Simulation summary

PBEsol gives IrRhPt4Al6 in I4/mmm an elastic constant C33 of 194.4 GPa, an elastic constant C44 of 90.16 GPa, a Poisson's ratio (Hill average) of 0.353, a longitudinal speed of sound in a polycrystal of 4.713 km/s, a transverse speed of sound in a polycrystal of 2.245 km/s and an elastic Debye temperature of 311.4 K.

RPA@r²SCAN predicts that Al3GaC2O2 in Fmm2 has an energy of formation of -1.32 eV/atom.

PBEsol gives tetragonal LaHgPO in P4/nmm (remark: without LO-TO splitting) a top optical phonon of 401 cm-1.

PBEsol gives Na3As-type Na₃Sb a density of 2.754 g/cm³, a mean distance to the nearest neighbour of 3.101 Å, a lattice constant a of 5.306 Å, a lattice constant c of 9.435 Å and a mean distance from the Na site to its first shell of neighbours of 3.369 Å. In experiments on it, the density is 2.67 g/cm³ (hexagonal, calculated from crystal structure) and a = 5.355, c = 9.496 Å (Na3As type).

r2SCAN predicts that tetragonal RbMgTlF₄ in I4mm ((001) in-plane biaxial strain of +1.2%) has a lattice constant a of 4.079 Å, a lattice constant c of 13.91 Å, a density of 5.599 g/cm³, a mean distance to the nearest neighbour of 2.241 Å, a shortest distance from Tl to its first shell of neighbours of 2.854 Å and a longest distance from Tl to its first shell of neighbours of 2.976 Å.

WC predicts that tetragonal CaIr₂SiGe in I4mm ((100) in-plane biaxial strain of +1%) has a density of states within about 0.2 eV of the Fermi level of 0.277 states/eV per atom.

PBEsol predicts that cubic MgS₂ in Pa-3 ((001) in-plane biaxial strain of +1%) has a volume of 18.8 Å³/atom.

PBEsol predicts that tetragonal Ba₂HgTe₂F₂ in P-4m2 has an elastic constant C13 of 34.24 GPa, an elastic constant C33 of 44.40 GPa, an elastic constant C44 of 24.27 GPa, a Poisson's ratio (Hill average) of 0.299, a longitudinal speed of sound in a polycrystal of 3.204 km/s and a transverse speed of sound in a polycrystal of 1.715 km/s.

PBEsol on HSE06 bands+SOC gives orthorhombic ordered Ga₀.₅Al₀.₅N in Pmn2₁ an electron mobility at 300 K (mean over directions) of 915.3 cm²/(V s), an electron mobility at 300 K (in the strained plane, on average) of 1006 cm²/(V s), an electron mobility at 300 K (normal to the strained plane) of 734.5 cm²/(V s), a hole mobility at 300 K (mean over directions) of 62.24 cm²/(V s), a hole mobility at 300 K (in the strained plane, on average) of 77.66 cm²/(V s) and a hole mobility at 300 K (normal to the strained plane) of 31.40 cm²/(V s). Experimentally, Ga0.5Al0.5N (alloy, P63mc) has an electron mobility of 33.6 cm²/(V s) (film, doped, 1.4e+18 carriers per cm³, 295 K, Hall mobility, van der Pauw Hall effect). Experimentally, Ga0.5Al0.5N (alloy, wurtzite, P63mc) has a hole mobility of 2.7 cm²/(V s) (film, 2.2e+17 carriers per cm³, p-type, Mg-doped, on AlN/sapphire template).

r2SCAN gives rhombohedral HgZnSSe in R3m (-1.5% biaxial strain in (0001), no Poisson relaxation) (remark: doubtful: the gap is so narrow that the bands may be crossed or inverted) a calculated band gap of 0.14 eV.

PET-OMAD-S+D3(BJ) (machine-learned potential) predicts that monoclinic InAl₄As₂Sb₃ in Cm (+2% [010] uniaxial strain) has a lowest optical phonon at the zone centre (negative if imaginary) of 39.02 cm⁻¹.

LC-ωPBE predicts that monoclinic Hf₂SnPtS₈ in C2/m has a calculated smallest direct gap of 6.106 eV.

revTPSS predicts that Cr3MoRu2 in R-3m (remark: doubtful: it includes the strain energy of another functional's geometry) has an energy of formation of 0.16 eV/atom.

LAK gives Pb3SnS4 in C2/m a volume of 27.6 Å³/atom.

r2SCAN predicts that tetragonal SrLaPd₂ in P4/mmm (remark: doubtful) has a mean Fermi velocity of 5.169 10⁵ m/s.

SevenNet-0 (machine-learned potential) gives orthorhombic LuNbO₄ in Cmcm a shear modulus (Hill average) of 31.20 GPa, a Young's modulus (Hill average) of 81.03 GPa, a Poisson's ratio (Hill average) of 0.299, a longitudinal speed of sound in a polycrystal of 4.361 km/s, a transverse speed of sound in a polycrystal of 2.337 km/s and an elastic Debye temperature of 307.8 K.